C5H2S4 (P212121): theory against experiment

### Volume
| source | value | notes |
|---|---|---|
| lab | 15.96 Å³/atom | 294 K, diffraction |
| r2SCAN+rVV10 | 15.23 Å³/atom | calculated |